Computed values

DFT (PBEsol) run on InMg7 (P-6m2, #187) finished: theoretical band gap E_g = 0.00 eV
SevenNet-l3i5 (machine-learned potential) run on TaAlPb2O6 (Fm-3m, #225), -3% equibiaxial strain in (001), other strain components zero finished: elastic strain energy = 30.81 meV atom⁻¹, mean in-plane normal stress in the tension-positive convention = -14.45 GPa
r2SCAN meta-GGA run on NbSi3C3Sn (Pm) finished: ρ = 4.936 g/cc, mean nearest-neighbour distance = 1.962 Å, a-axis lattice constant = 5.451 Å, b lattice parameter = 3.094 Å, c-axis length = 6.800 Å, conventional unit cell angle β = 103.2 degrees
DFT (PBEsol) run on CuSr (R-3m, #166), -3% uniaxial strain parallel to [0001] (remark: without LO-TO splitting) finished: maximum zone-center phonon frequency (no LO-TO splitting) = 183 1/cm
PBEsol+DMFT run on VW2CN2 (C2) finished: largest lasting magnetic moment of any d shell in the paramagnetic regime = 0.156 μ_B, max. instantaneous d moment = 1.702 μ_B, m*/m_band = 1.131
SG4 run on PdPtH6 (R-3) finished: E_f = 0.10 eV per atom
DFT (PBEsol) run on B20 nickel monosilicide, biaxial ε_∥ = -3%, (001) plane finished: lowest q = 0 optical phonon frequency ν_opt (minus sign if imaginary) = 89.00 1/cm
DFT (PBEsol) run on PtCa3O4 (I4/mmm, #139) finished: static relative permittivity = 43.1
r2SCAN meta-GGA run on AgLuFr2Br6 (Fm-3m, #225), +0.75% uniaxial strain parallel to [110] finished: static relative permittivity = 9.0
DFT (PBEsol) run on Hf2Zn2SO5 (P1, #1) finished: mean atomic volume = 12.8 Å^3/atom
WC run on ordered Hf0.75Zr0.25C (P4/mmm, #123) finished: E_f = -0.99 eV per atom
DFT (PBEsol) run on CaZn3O4 (P-4m2) finished: C13 = 114.2 GPa, C33 = 132.1 GPa, C44 = 21.96 GPa, ν_VRH = 0.410, aggregate compressional wave velocity V_P = 5.708 km/s, transverse wave speed c_T in a polycrystalline solid = 2.231 km/s
HSE06 hybrid DFT run on Y2W2Se9 (P-1) finished: theoretical band gap E_g = 0.63 eV
DFT (PBEsol) run on ordered Hf1.5Ti0.5Rh (P4mm, #99), biaxial ε_∥ = -1.5%, (001) plane finished: theoretical band gap E_g = 0.00 eV
HSE12s run on Cu3Au-type Ni3Mn, biaxial ε_∥ = +0.8%, (001) plane (remark: doubtful: the cell isn't fully relaxed) finished: density of states N(E) averaged over approximately E_F ± 0.2 eV = 0.363 states/eV per atom, spin polarisation near the Fermi level = -55.45 %, largest on-site spin moment = 4.193 μ_B, elastic strain energy = -8.126 meV atom⁻¹, mean in-plane normal stress in the tension-positive convention = 4.815 GPa; vs experimental value: unstrained Ni3Mn (Pm-3m): ordered moment = 3.2 μB (for Mn, ordered alloy)
PET-MAD-S 1.6 (machine-learned potential) run on ordered Rh2Al0.5Ga0.5Si2 (C2/m, #12) finished: transverse wave speed c_T in a polycrystalline solid = 3.003 km/s, Debye temperature Θ_D from the average sound velocity = 412.0 K
r2SCAN meta-GGA run on HgPb3S2Te2 (P3m1, #156) finished: theoretical band gap E_g = 0.22 eV
DFT-LDA run on 1T-HfSe2 (P-3m1) finished: mean atomic volume = 23.1 Å^3/atom
DFT-LDA run on ordered Cd0.25Zn0.75Se0.75Te0.25 (R3m, #160) finished: theoretical band gap E_g = 0.44 eV
WC run on ordered Hg0.5Cd0.5Se0.75Te0.25 (P-4m2, #115) (remark: without LO-TO splitting) finished: maximum zone-center phonon frequency (no LO-TO splitting) = 190 1/cm
DFT (PBEsol) run on Sc2O (P6_3mc, #186) finished: out-of-plane (c-axis) ρλ product = 14.59 10⁻¹⁶ Ω m²
DFT (PBEsol) run on BaCaSe2 (P63/mmc) finished: static relative permittivity = 12.0
PET-OMAD-S (machine-learned potential) run on ZrHfCTe (P-6m2, #187) finished: bulk elastic modulus = 141 GPa
HSE06 hybrid DFT run on PtIrSi2 (Pmc2_1, #26) finished: theoretical band gap E_g = 0.00 eV
AM05 run on FeIr3 (P4/mmm), +2.4% biaxial strain in the (110) plane finished: density of states N(E) averaged over approximately E_F ± 0.4 eV = 1.130 states/eV per atom, largest on-site spin moment = 2.495 μ_B
DFT (PBEsol) run on GaAlNAs (Pmc2_1, #26) finished: mean atomic volume = 15.9 Å^3/atom
PET-OMat-S (machine-learned potential) run on Cu2Sr4N (I4/mmm, #139) (remark: without LO-TO splitting) finished: maximum zone-center phonon frequency (no LO-TO splitting) = 276 1/cm
DFT (PBEsol) run on Fe3Ni2 (Immm, #71) finished: density of states N(E) averaged over approximately E_F ± 0.2 eV = 0.909 states/eV per atom, spin polarisation near the Fermi level = -31.34 %, Voigt–Reuss–Hill shear modulus = 87.39 GPa, E_Hill = 227.2 GPa, largest on-site spin moment = 2.534 μ_B, ν_VRH = 0.300; vs experimental value: Fe0.60Ni0.40 (alloy, Fm-3m): shear modulus = 72 GPa (paramagnetic-state modulus); Fe0.6Ni0.4 (alloy, Fm-3m): ordered moment = 2.44 μB (polycrystal, for Fe, 298 K, disordered, neutron scattering)
r2SCAN+SOC run on Lu2Ba3O7 (I4/mmm, #139), at p = 12 GPa finished: mean atomic volume = 15.2 Å^3/atom
BEEF-vdW run on BiIn2LaTe4 (P2/m, #10), +3.6% equibiaxial strain in (001), other strain components zero (remark: doubtful: differences from other cells or methods may come from unequal k-meshes, smearings or other settings) finished: lowest q = 0 optical phonon frequency ν_opt (minus sign if imaginary) = -32.90 1/cm
r2SCAN meta-GGA run on Ag3Na3Sb2 (R-3m, #166), uniaxial [0001] strain of +2%, laterally clamped finished: elastic strain energy = 1.426 meV atom⁻¹, applied uniaxial stress (σ > 0 for tension) = 0.860 GPa
HSE06 hybrid DFT run on elemental tin (Cmce, #64) finished: mean atomic volume = 27.0 Å^3/atom; vs experimental value: Sn (I41/amd): volume = 27.06 Å³/atom (298 K, diffraction)